When B3P2Sb (Imm2) is calculated with GGA-PBEsol, the mean atomic volume is 13.4 Å^3/atom.

We ran GGA-PBEsol on ZrOSe (P4/nmm) and found that its mean atomic volume is 14.6 Å^3/atom.

When LaIrGe₃ (I4mm) is calculated with HSE, the mean atomic volume is 19.8 Å^3/atom.

When AgTlS2 (P-4m2) is calculated with HSE, the mean atomic volume is 25.7 Å^3/atom.

We ran rVV10 on W3Se2Te4 (P-6m2) and found that its mean atomic volume is 25.5 Å^3/atom.

We ran GGA-PBEsol on Zr₄Mo (I4/m) and found that its mean atomic volume is 20.6 Å^3/atom.

In the lab, VIr3 (Pm-3m) shows a volume of 13.83 Å³/atom (diffraction). We ran MACE-MPA-0 (machine-learned potential) on VIr₃ (P6₃/mmc) and found that its mean atomic volume is 14.0 Å^3/atom.

We ran r2SCAN+SOC on Ca₂LaInN (P4/mmm) and found that its mean atomic volume is 25.1 Å^3/atom.

We ran r²SCAN on Ga₂TaSbO₈ (Cmmm) and found that its mean atomic volume is 10.8 Å^3/atom.

When Mg₅Se₄Te (R3m) is calculated with DFT-LDA, the mean atomic volume is 27.2 Å^3/atom.

Experimentally, TaN (P-6m2) has a volume of 10.78 Å³/atom (diffraction). We ran r²SCAN on theta-TaN (P6̄m2) and found that its mean atomic volume is 10.8 Å^3/atom.

We ran HISS on ZrNiCuSi2 (I-4m2) (+2.4% uniaxial strain along [100]) and found that its mean atomic volume is 13.9 Å^3/atom.

We ran GGA-PBEsol on La2Br4ICl (Amm2) (at 1 GPa) and found that its mean atomic volume is 29.7 Å^3/atom.

When La₄Y₂O₉ (P3m1) is calculated with PET-OMAD-S (machine-learned potential), the mean atomic volume is 15.3 Å^3/atom.

When Ag₂Zn₂In₂TeSe₅ (P1) is calculated with HSE, the mean atomic volume is 27.4 Å^3/atom.

We ran r2SCAN+D3(BJ) on Ti₆Sc₂O (P3̄m1) and found that its mean atomic volume is 16.7 Å^3/atom.